Calculated properties

Task: estimate the r²SCAN result for La2CrMoO6 [R-3].
Answer: net moment 0.00 μB per atom

Q: What does HSE06 give for Zn2P2S6 [P-1]?
A: The calculated band gap is 3.77 eV.
In the lab, Zn2P2S6 (C2/m) shows a band gap of 3.5 eV.

Task: estimate the HSE06 result for RuRhGaGe2 [P-4c2].
Answer: calculated least direct gap 0.48 eV

Task: estimate the LDA against the same mixture result for Dy3TiBi5 [P63/mcm] (compare: mixture).
Answer: energy in LDA above the mixture of its competing phases 17 meV per atom

Task: estimate the r²SCAN result for half-Heusler TiPtSn.
Answer: calculated band gap 0.98 eV

Task: estimate the r²SCAN result for CaEu4Cl4F6 [I4/mmm].
Answer: density 5.51 g/cm³, energy above competing phases 7 meV/atom and cohesive energy 5.06 eV/atom

Task: estimate the HSE06 result for K2CaSe2 [P-3m1].
Answer: calculated band gap 3.04 eV

Task: estimate the a test of r²SCAN+U's magnetic order (no splitting calculated) result for NiVO(AsO4) [C2/c].
Answer: mean altermagnetic splitting in HSE06 0.000 eV

Task: estimate the HSE06 result for BaSrMo2O8 [P-3m1].
Answer: energy of formation -2.52 eV per atom

Q: What does r²SCAN+rVV10 give for CsTlO2 [R-3m]?
A: The energy of formation is -1.14 eV per atom.

Q: What does PBEsol give for Co8VS8 [Fm-3m]?
A: The net moment is 0.00 μB per atom.

Q: What does HSE06 give for Lu2I3Cl3 [R32]?
A: The calculated band gap is 4.25 eV.

Q: What does r²SCAN give for NbP2 [C2/m]?
A: The calculated band gap is 0.00 eV.

Task: estimate the PBE result for BaMg2Au2 [I4/mmm].
Answer: net moment 0.00 μB per atom

Q: What does r²SCANh give for Sr2CuO2Br [R-3m]?
A: The volume is 22.2 Å³ per atom.
Experiment gives it a volume of 22.21 Å³/atom (diffraction).

Task: estimate the r²SCAN result for SrPtGe [P213].
Answer: net moment 0.00 μB per atom

Q: What does r²SCAN+U give for Pr8Mn7GeO24 [P-1] (remark: 4f moments left out)?
A: The largest atomic moment is 3.94 μB, the magnetisation is 0.70 T, the size of the spin polarisation at Fermi level is 100 % and the lead of parallel spins over the best other order is 22 meV per magnetic atom.

Task: estimate the r²SCAN+rVV10 result for UNTe [P4/nmm].
Answer: lead of parallel spins over the best other order 21 meV per magnetic atom

Q: What does r²SCAN give for CsCdAlSe3 [C2221]?
A: The net moment is 0.00 μB per atom.

Task: estimate the r²SCAN result for potassium cyanide (KCN) [Cmc21].
Answer: energy of formation 0.15 eV per atom
In the lab, KCN (Fm-3m) shows a formation enthalpy of -112 kJ/mol (298 K).

Q: What does r²SCAN, on the structure from r²SCANh, of the electrons alone, at long wavelengths give for BeTiN2 [P3m1]?
A: The refractive index in r2SCAN is 3.049 and the birefringence in r2SCAN is 0.663.

Task: estimate the r²SCAN+U result for MnVF6 [R-3].
Answer: volume 13.2 Å³ per atom

Q: What does r²SCAN give for LiBeH3 [C2/c]?
A: The density is 0.81 g/cm³ and the energy above competing phases is 15 meV/atom.

Q: What does r²SCAN+rVV10 give for Cd3Te2Cl2 [I213]?
A: The net moment is 0.00 μB per atom.

Task: estimate the r²SCAN result for Rb2SnSb2 [Ibam].
Answer: electronic permittivity by r2SCAN 6.85

Task: estimate the HSE06 result for CsCoO2 [Fdd2].
Answer: largest atomic moment 2.79 μB, magnetisation 0.00 T and lead of parallel spins over the best other order -276 meV per magnetic atom
In experiments on CsCoO2 (Cmce), the ordered moment is 2.628 μB (for Co, 300 K, neutron powder diffraction).

Task: estimate the r²SCAN result for Hf5Sn2Te3Se9 [Pm].
Answer: net moment 0.00 μB per atom

Task: estimate the r²SCAN result for LaRhTe [Pnma].
Answer: energy of formation -1.28 eV per atom

Q: What does r²SCAN give for SrMg5N4 [R3m]?
A: The volume is 13.5 Å³ per atom.

Task: estimate the r²SCAN+U result for Cs6V2Br5F7 [P4mm].
Answer: volume 26.4 Å³ per atom

Task: estimate the r²SCAN+rVV10 result for lithium metaborate (LiBO2) [Aem2].
Answer: exfoliation energy 22.6 meV/Å²

Task: estimate the r²SCAN+U result for BeMnO2 [Pna21].
Answer: energy of formation -2.46 eV per atom